Calculated properties

Within r²SCAN, ErGa6 (P4/nbm) is found to have a volume per atom of 18.6 Å³ per atom.
triclinic LiCo(PO4)F (P-1) was studied in r²SCAN+U, where its volume per atom equals 10.7 Å³ per atom.
tetragonal InAs (P42/mnm) was studied in r²SCAN+rVV10, where its volume per atom equals 29.6 Å³ per atom. When InAs (F-43m) is measured, the volume is 27.79 Å³/atom (diffraction).
hexagonal TiS2 (P63/mmc) was studied in HSE06+D3, where its volume per atom equals 18.3 Å³ per atom. Measurements on TiS2 (C2/m) find a volume of 39.12 Å³/atom (diffraction).